Calculated properties

Br2ClI3K2Zr (Cm) by DFT (LDA) => V/N 33.0 Å³ per atom
BaSr2CaSe4 (barium strontium calcium selenide) (Cmmm) by SCAN+rVV10 => V/N 30.7 Å³ per atom
In5GaAs3P3 (P3m1) by DFT-PBEsol => V/N 25.9 Å³ per atom
Cd4S2SeTe (Cm) by optB88-vdW => V/N 29.7 Å³ per atom
PbSnSSe (R-3m) by HSE03 => V/N 26.9 Å³ per atom
Ca2V2O7 (calcium pyrovanadate) (P-1), -1% biaxial strain in the (001) plane by SevenNet-l3i5 (machine-learned potential) => V/N 13.7 Å³ per atom
MgHg2Cl6 (C2/m) by PET-OMat-S+D3(BJ) (machine-learned potential) => V/N 25.0 Å³ per atom
zircon-type LuPO4 (I41/amd), at 6 GPa by optB88-vdW => V/N 11.2 Å³ per atom; vs experimental value: LuPO4 (I41/amd) at ambient pressure: volume = 11.45 Å³/atom (diffraction)
Pb5Se4Te (R-3m), -1% biaxial strain in the (0001) plane by DFT-r2SCAN => V/N 30.2 Å³ per atom
YNbN2 (P63/mmc) by MS-B86bl => V/N 12.2 Å³ per atom
double perovskite GeLa2MgO6 by DFT-r2SCAN => V/N 11.7 Å³ per atom
Al5C3N (P6_3mc) by DFT (LDA) => V/N 11.1 Å³ per atom; vs experimental value: volume = 11.22 Å³/atom (diffraction)